Task: estimate the LDA result for the (100) surface of Co3Pd4 (space group C2/m) (5.2 Å film).
Answer: average distance from each atom to its closest neighbor 2.485 angstrom, slab thickness between the outermost nuclei 4.233 angstrom and shortest interatomic contact 2.481 angstrom

Task: estimate the GGA-PBE result for the (001) face of CaC2 (space group Cmcm) (thickness t = 7.1 Å).
Answer: E_vac − E_F 2.15 eV

Q: What does rVV10 give for a free-standing 2D crystal of BN (space group P-6m2) (1L)?
A: The cleavage energy is 0.39 J m⁻².

Task: estimate the MACE-MPA-0 (machine-learned potential) result for ordered NbAs0.25P0.75 (space group C2).
Answer: formation energy per atom -0.89 eV/atom

Q: What does RPBE give for V_Ge⁰ (site 2 of 2) in ordered Ge0.125Si0.875 (space group Pm) (supercell size: 32 atoms, chemical potential limit: Ge-rich) (remark: doubtful: it includes the strain energy of another functional's geometry)?
A: The energy of formation is 3.02 eV.

Q: What does MACE-MPA-0 (machine-learned potential) give for RuCo2IrSi8 (space group Cmmm) (remark: doubtful: the cell and its end members may not have kept one structure)?
A: The RuCo3Si8–RuIr3Si8 mixing energy (Cmmm endmembers as reference) is -2.348 meV/atom.

Task: estimate the HSE06 result for a free-standing 2D crystal of ordered Sn0.25Ge0.75C.
Answer: conduction band minimum below the vacuum level 2.31 eV

Q: What does SevenNet-l3i5 (machine-learned potential) give for Rb2N2O3Se3 (space group Pm)?
A: The formation energy per atom is -0.45 eV/atom.

Q: What does GGA-PBE give for a neutral Ti-on-P antisite in TiAgZn3P4 (space group P-43m) (36-atom cell, from the pure elements)?
A: The energy of formation is -2.46 eV.

Task: estimate the HSE06 result for KLi4NbO5 (space group P-1).
Answer: computed widest band gap in the vicinity of the Fermi level 5.631 eV and computed E_gap (HOMO-LUMO) 5.631 eV

Task: estimate the GGA-PBE result for the (0001) surface of β-Si3N4 (space group P63/m) (7.3 Å film) (remark: doubtful: it includes the strain energy of another functional's geometry).
Answer: γ_surf 2.70 J m⁻²
Measurements on Si3N4 (phase not stated) find a mean surface energy of 1.8 J/m² (clean powder surface).

Task: estimate the r²SCAN result for V_Sb⁰ in zinc-blende BSb (supercell size: 32 atoms, chemical potential limit: B-rich).
Answer: energy of formation 6.13 eV

Task: estimate the GGA-PBE result for the (001) face of PtSnS (space group P213) (thickness t = 6.1 Å).
Answer: computed energy gap 0.85 eV

Q: What does LDA give for the (110) face of RuCoAl2 (space group P4/mmm) (thickness t = 8.2 Å)?
A: The E_vac − E_F is 5.05 eV.

Q: What does GGA-PBEsol give for the (001) face of Ni3Al4 (space group C2/m) (thickness t = 4.5 Å) (remark: doubtful)?
A: The N(E) within ~0.2 eV of E_F is 0.602 states/eV per atom.

Q: What does PET-MAD-S 1.6+D3(BJ) (machine-learned potential) give for KF (space group Fm-3m)?
A: The formation energy per atom is -3.02 eV/atom.
Experiment gives it a formation enthalpy of -134.46 kcal/mol (rock-salt).

Task: estimate the GGA-PBE result for Fe_Zn (site 2 of 2) in ordered Mg0.25Zn0.75O (space group Amm2) (on 1 of 12 sublattice sites).
Answer: unit-cell edge length a 3.299 angstrom, b lattice parameter 7.917 angstrom, c-axis lattice parameter 7.916 angstrom, average distance from the dopant site to its 4 nearest neighbors 2.010 angstrom and change in cell volume per atom 0.162 %

Task: estimate the PET-MAD-S 1.6 (machine-learned potential) result for Cl_C (next to 3 Hf and 3 Zr) in Hf2ZrC3 (space group P-3m1) (on 1 of 12 sublattice sites).
Answer: substitutional energy -0.03 eV

Q: What does MACE-MPA-0 (machine-learned potential) give for the (100) face of HInO2 (space group Pmn21) (thickness t = 6.6 Å)?
A: The γ_surf is 1.06 J m⁻².

Task: estimate the GGA-PBE result for the (110) face of TiTaSi4 (space group F222) (thickness t = 6.3 Å).
Answer: γ_surf 2.42 J m⁻²

Task: estimate the r²SCAN result for a slab model of the (0001) surface of Cu (ca. 10 Å thick, outermost copper exchanged for gold).
Answer: N(E) within ~0.2 eV of E_F 0.288 states/eV per atom

Q: What does MACE-MPA-0 (machine-learned potential) give for the (110) face of face-centered cubic Pt (thickness t = 9.8 Å)?
A: The γ_surf is 2.06 J m⁻².
Experiment gives Pt (Fm-3m) a mean surface energy of 2.28 J/m² (solid at melting point).

Task: estimate the LDA result for TiSi3C4 (space group P3m1).
Answer: computed energy gap 0.95 eV

Task: estimate the r²SCAN result for the (11-20) face of Y2C electride (thickness t = 9.0 Å).
Answer: E_vac − E_F 2.78 eV
When Y2C (R-3m) is measured, the work function is 2.9 eV (polycrystal, photoelectron spectroscopy).

Q: What does r2SCAN+D3(BJ) give for a free-standing 2D crystal of YCl (space group R-3m) (2 ML)?
A: The N(E) within ~0.2 eV of E_F is 1.806 states/eV per atom.

Q: What does PBE+D3(BJ) give for Cd substituting for In in InGaSSe (space group P-6m2) (1 in 8)?
A: The unit-cell edge length a is 3.802 angstrom, the c-axis lattice parameter is 15.99 angstrom, the average distance from the dopant site to its 4 nearest neighbors is 2.656 angstrom and the change in cell volume per atom is -1.169 %.

Q: What does PET-OMat-S (machine-learned potential) give for V_Sc⁰ (site 1 of 2) in ordered Sc0.8In0.2N (space group C2/m) (30-atom supercell, referenced to the pure elements)?
A: The energy of formation is 8.84 eV.

Q: What does r²SCAN give for tetragonal TlInTe2 (space group I4/mcm)?
A: The isotropic shear modulus μ (Hill approximation) is 13.06 GPa, the Young's modulus E in the Hill approximation is 32.93 GPa, the stiffness matrix element C11 is 34.40 GPa, the stiffness matrix element C12 is 15.70 GPa, the stiffness matrix element C13 is 12.91 GPa and the stiffness matrix element C33 is 59.23 GPa.

Q: What does PBE+D3(BJ) give for a free-standing 2D crystal of TiSnSe4 (space group P2/m) (2 ML)?
A: The average distance from each atom to its closest neighbor is 2.590 angstrom, the thickness between the outermost atoms is 9.196 angstrom and the mean interlayer d-spacing is 6.008 angstrom.

Task: estimate the rev-vdW-DF2 result for AlN (space group P-6m2).
Answer: crystal density 2.864 g/cm3, average distance from each atom to its closest neighbor 1.819 angstrom and mean interatomic distance between aluminum and its 3 nearest neighbouring atoms 1.819 angstrom
Experiment gives AlN (phase not stated) a density of 3.26 g/cm³ (298 K, hexagonal).

Task: estimate the GGA-PBEsol result for the (100) face of tetragonal ZrAl3 (thickness t = 10.0 Å).
Answer: γ_surf 1.86 J m⁻²

Task: estimate the HSE06@PBE result for hexagonal GaN.
Answer: computed E_g^dir 2.929 eV
When it is measured, the band gap is 3.4 eV (2H).